Calculated properties

We ran vdW-DF-cx on ZnMg2 (I4/mcm) and found that its theoretical VBM–CBM gap is 0.00 eV. We ran TPSS on cubic MnNi2Al (Fm-3m, #225) and found that its atomic volume is 11.8 Å³ per atom. We ran GGA-PBEsol on Zr3V3C5N (P4/mmm) (on the lattice of Ti3V3C5N) and found that its mean density of states in a window of roughly ±0.4 eV centred on EF is 0.431 states/eV per atom. We ran r²SCAN on tetragonal LaTaO4 (I41/a, #88) and found that its atomic volume is 14.1 Å³ per atom. In experiments on LaTaO4 (Cmc21), the volume is 13.70 Å³/atom (diffraction). We ran r²SCAN on monoclinic Sc6Bi4SeS (C2/m, #12) and found that its ΔEf is -1.17 eV per atom. We ran optB88-vdW on rhombohedral Sn3Ge2 (R3m, #160) and found that its atomic volume is 31.5 Å³ per atom. When Cu2Si (Fm-3m) is calculated with r2SCAN-L, the atomic volume is 14.0 Å³ per atom. We ran GGA-PBEsol on Ta2Nb2AsN3 (Pmm2) (-1.6% biaxial strain in the (001) plane) and found that its lowest optical phonon frequency at Γ (imaginary shown as negative) is 75.25 1/cm. When tetragonal TaNi (P4/mmm, #123) (at the lattice parameters of TaPt) is calculated with WC, the magnetization M is 0.00 μB per atom. When La2CoGa (R3m) is calculated with LDA, the ΔEf is -0.27 eV per atom. When rhombohedral Ga5AlP2As4 (R3, #146) is calculated with LDA, the atomic volume is 21.5 Å³ per atom. We ran OFR2 on tetragonal ScTiPtGa (P4mm, #99) and found that its mean density of states in a window of roughly ±0.2 eV centred on EF is 0.839 states/eV per atom and its average band velocity magnitude at EF is 2.599 10⁵ m/s.